| Formula | Space group | System | Functional | Volume [Å³/atom] | observed |
|---|---|---|---|---|---|
| cubic PbHfO₃ | Pm3̄m, No. 221 | - | PBEsol | 14.0 | PbHfO3 (Pbam): volume 14.10 Å³/atom (100 K, diffraction) |
| W₆Ir₅Pt | Pmm2, No. 25 | at 10 GPa | PET-OMat-S (machine-learned potential) | 14.8 | - |
| hexagonal diamond Si | P63/mmc | +1.2% uniaxial strain along [1-100] | CHGNet 0.3.0 (machine-learned potential) | 20.5 | unstrained Si (Fd-3m): volume 20.02 Å³/atom (298 K, diffraction) |
| AgSe | F4̄3m, No. 216 | - | SevenNet-0 (machine-learned potential) | 26.7 | - |
| Nowotny–Juza LiZnN | - | - | PBE | 10.0 | volume 9.67 Å³/atom (diffraction) |
| InAlN2 | Cm | - | PET-OMat-S (machine-learned potential) | 13.1 | - |
| CoCuSn8 | C222 | - | PBE | 24.2 | - |
| Mg₂GeSiO₆ | R3, No. 146 | - | SevenNet-0 (machine-learned potential) | 9.6 | - |
| Mn₅FeSn₂ | Amm2, No. 38 | -2.4% biaxial strain in the (010) plane | PBE | 13.4 | - |
| CaF2-type NiSi₂ | - | -1.5% uniaxial strain along [001] | LDA | 12.6 | unstrained NiSi2 (Fm-3m): volume 13.17 Å³/atom (diffraction) |
| Pb3SiO | Pm-3m | - | SevenNet-l3i5 (machine-learned potential) | 26.0 | - |
| cubic CsPbBr₃ | - | +1.5% biaxial strain in the (001) plane | PBE | 44.4 | unstrained CsPbBr3 (Pm-3m): volume 40.45 Å³/atom (diffraction) |
| LaVNbO6 | C2 | - | PBE+U | 13.4 | - |
| 1T-TaSe₂ | - | - | optB88-vdW | 22.9 | TaSe2 (P63/mmc): volume 21.75 Å³/atom (diffraction) |
| CdSe | Fm3̄m, No. 225 | started as Pnma | PBE+D3(BJ) | 22.6 | CdSe (P63mc): volume 28.05 Å³/atom (diffraction) |
| B2 LuIr | Pm-3m | - | SevenNet-0 (machine-learned potential) | 18.9 | volume 18.46 Å³/atom (diffraction) |
| ordered Mg₀.₃₇₅Zn₀.₆₂₅O | Pm, No. 6 | - | rigid-ion Morse (force field) | 12.3 | - |
| GeSb₂Te₄ | R3m, No. 160 | - | r2SCAN+rVV10 | 31.3 | - |
| Sn2SeS | P4/mmm | - | PET-OMat-S (machine-learned potential) | 26.4 | - |
| Hf₃NbO₈ | Pm3̄m, No. 221 | at 4.5 GPa | CHGNet 0.3.0 (machine-learned potential) | 10.7 | - |
| Ba₂RuTaO₆ | P4/mmm, No. 123 | - | PBE | 13.6 | - |
| HfMoN | Pmn2₁, No. 31 | - | PET-OMAD-S (machine-learned potential) | 13.2 | - |
| Al2AsSb | R3m | -0.8% biaxial strain in the (0001) plane | PBE | 26.5 | - |
| WCo₂Ni₂Si₇ | R3m, No. 160 | +1% biaxial strain in the (0001) plane | PBEsol | 13.3 | - |
| ScCoTe | P4₂/mmc, No. 131 | - | PBEsol | 18.8 | - |
| orthorhombic La₂Ti₂O₇ | Cmc2₁, No. 36 | - | PBEsol | 12.4 | La2Ti2O7 (P21): volume 12.65 Å³/atom (diffraction) |
| ordered Sn₀.₅Ge₀.₁₂₅Si₀.₃₇₅ | Pmm2, No. 25 | +2.4% biaxial strain in the (010) plane | PBE | 29.3 | - |
| HfS₂ | Pca2₁, No. 29 | - | r2SCAN | 19.8 | - |
| Tl₂InGaF₆ | Fm3̄m, No. 225 | - | PBEsol | 17.5 | - |
| ordered Ge₀.₁₂₅Si₀.₈₇₅ | Cm, No. 8 | - | PBEsol | 20.3 | - |
| CuO | Cmce, No. 64 | - | r2SCAN+rVV10 | 10.0 | CuO (C2/c): volume 9.85 Å³/atom (diffraction) |
| SnZnO₂ | P2₁/m, No. 11 | - | r2SCAN+D3(BJ) | 14.7 | - |